crystal, space group, system, theory, remark, volume [Å³/atom], expt.
tetragonal Fe13Co3, P4/mmm, -, GGA-PBE, -, 11.5, -
PbAl2ZrO6, Imm2, -1.5% biaxial strain in the (010) plane, SevenNet-l3i5 (machine-learned potential), -, 10.7, -
ZnGeN2, P-6m2, -, rev-vdW-DF2, -, 13.1, ZnGeN2 (Pna21): volume = 11.40 Å³/atom (diffraction)
monoclinic ordered TiSi0.5Ge0.5, C2/m, (001) plane strained biaxially by +1.2%, GGA-PBE, -, 15.6, -
orthorhombic DyFe5Al7, Imm2, -, GGA-PBE, -, 14.4, -
ZrSi2N4, R3m, +3.6% biaxial strain in the (0001) plane, GFN1-xTB (tight binding), -, 10.6, -
gamma-GeTe, Pnma, -, DFT-LDA, doubtful: this method may have relaxed the cell to another structure than the given one, 25.5, GeTe (Fm-3m): volume = 26.81 Å³/atom (diffraction)
cubic CaPb3, Pm-3m, -, GGA-PBE, -, 30.5, volume = 29.25 Å³/atom (diffraction)
hexagonal SnWS2Se2, P-6m2, -, rev-vdW-DF2, -, 21.8, -
monoclinic ordered SrGa1.5Al2.5, P2, under 3 GPa pressure, PET-OMat-S (machine-learned potential), -, 20.9, -
tetragonal ordered Zr0.25Ti0.75O2, P-4m2, under uniaxial strain of +1.5% in the [001] direction, GFN1-xTB (tight binding), -, 11.0, -
trigonal ordered Sn0.5Si0.5C, P3m1, under uniaxial strain of -3% in the [1-100] direction, PET-MAD-S 1.6 (machine-learned potential), -, 12.9, -
orthorhombic CoFe, Pmm2, (001) plane strained biaxially by -1%, MEAM (force field), -, 11.3, unstrained CoFe (Pm-3m): volume = 11.66 Å³/atom (diffraction)
wurtzite MgTe, P63mc, -0.5% biaxial strain in the (0001) plane, revPBE, -, 35.4, unstrained MgTe (P63mc): volume = 33.00 Å³/atom (diffraction)
trigonal TaV2MoCN3, P3m1, -, r²SCAN, -, 9.6, -
cubic Au, Fm-3m, -, GGA-PBE, -, 18.0, volume = 16.96 Å³/atom (diffraction)
rhombohedral BiSbSTe2, R3m, -, PBE+D3(BJ), -, 29.5, -
Ruddlesden-Popper Sr2ZrO4, I4/mmm, (001) plane strained biaxially by +1.6%, GGA-PBE, -, 16.1, -
Mn2FeGe, Ama2, -, GGA-PBE, -, 11.9, -
hexagonal Ag2CuSn, P-6m2, under 4 GPa pressure, GGA-PBEsol, -, 16.8, -
spinel ZnIn2O4, Fd-3m, +1.2% uniaxial strain along [001], WC, -, 13.0, -
orthorhombic BaTiO3, C222_1, (001) plane strained biaxially by +2.4%, GGA-PBEsol, -, 13.5, unstrained BaTiO3 (R3m): volume = 12.84 Å³/atom (diffraction)
trigonal Nb2SSe2Te, P3m1, (0001) plane strained biaxially by +1%, optB88-vdW, -, 23.9, -
Sn2SSe, R-3m, -1.5% biaxial strain in the (11-20) plane, LAK, -, 27.2, -
rhombohedral C, R-3m, -, GFN1-xTB (tight binding), -, 8.7, "C (Fd-3m): volume = 5.67 Å³/atom (323 K, diffraction)"
trigonal Al6SbAs5, P3m1, -, r²SCAN, -, 24.0, -
monoclinic Ga4Al2Sb2PN3, Pm, -, MACE-MPA-0 (machine-learned potential), -, 19.4, -
Sc3GaN4, Pmmm, -, PET-MAD-S 1.6 (machine-learned potential), -, 10.9, -
orthorhombic SnPb2SiGe4, Amm2, -, DFT-LDA, -, 26.4, -
rhombohedral ordered Hf0.5Ti0.5, R-3m, -, GGA-PBEsol, -, 19.3, -
rhombohedral Li2Si, R-3m, under uniaxial strain of -1% in the [0001] direction, GGA-PBEsol, -, 16.5, -
tetragonal LaScNiO4, I4mm, under 4 GPa pressure, MACE-MPA-0 (machine-learned potential), -, 12.0, -